compound	symmetry	case	functional	remark	result	measured
AuCu3Sn4	P-3m1	-	PBEsol	-	softest optical mode frequency at q = 0 (negative if unstable) 58.74 cm⁻¹	-
α-cristobalite SiO2	No. 92	-	PBEsol	-	softest optical mode frequency at q = 0 (negative if unstable) 45.01 cm⁻¹; mean electronic dielectric constant ε_∞ 2.253; orientationally averaged refractive index in the long-wavelength limit 1.501; signed birefringence (n_ε − n_ω) -0.004	electronic permittivity 2.2 (along c), refractive index 1.49 (cristobalite, at 589 nm, average index), size of the birefringence 0.003 (β-cristobalite (low), at 589 nm)
HfPd2In	No. 123	+1.5% [100] uniaxial strain	PBEsol	-	softest optical mode frequency at q = 0 (negative if unstable) 86.24 cm⁻¹	-
Zn2ScPd3	No. 123	-	PET-OMat-S (machine-learned potential)	-	softest optical mode frequency at q = 0 (negative if unstable) 83.30 cm⁻¹	-
LiIrS2	No. 164	-	HISS	-	softest optical mode frequency at q = 0 (negative if unstable) 156.5 cm⁻¹	-
NbPdNO	No. 129	-	HSE06	-	softest optical mode frequency at q = 0 (negative if unstable) -401.8 cm⁻¹	-
FeCo7	P-6m2	-	r2SCAN	doubtful: the result may have an error that comes from the set-up or the analysis	softest optical mode frequency at q = 0 (negative if unstable) -180.0 cm⁻¹	-
Ba2SrPbS4	No. 10	-	PET-MAD-S 1.6+D3(BJ) (machine-learned potential)	-	softest optical mode frequency at q = 0 (negative if unstable) 36.48 cm⁻¹	-
AgRbLi2Te2	No. 99	-	PBEsol	-	softest optical mode frequency at q = 0 (negative if unstable) 45.58 cm⁻¹	-
In2S2Se	No. 166	-	rev-vdW-DF2	-	softest optical mode frequency at q = 0 (negative if unstable) -55.37 cm⁻¹	-
K2WF6	P-62m	-	PBEsol	-	softest optical mode frequency at q = 0 (negative if unstable) -287.5 cm⁻¹	-
Nb4FeCu3	No. 123	-	PBEsol	-	softest optical mode frequency at q = 0 (negative if unstable) 69.49 cm⁻¹	-
Au2In4Pb	No. 107	-	PET-OMAD-S (machine-learned potential)	-	softest optical mode frequency at q = 0 (negative if unstable) 12.26 cm⁻¹	-
PtCuAl6	P4/mmm	-	PET-OMat-S (machine-learned potential)	-	softest optical mode frequency at q = 0 (negative if unstable) 75.41 cm⁻¹	-
UAsTe	No. 129	under biaxial strain of +4.5% in the (001) plane	PBEsol	-	softest optical mode frequency at q = 0 (negative if unstable) 46.60 cm⁻¹	-
Fr3RbAu4	No. 47	-	HSE06	-	softest optical mode frequency at q = 0 (negative if unstable) 18.71 cm⁻¹	-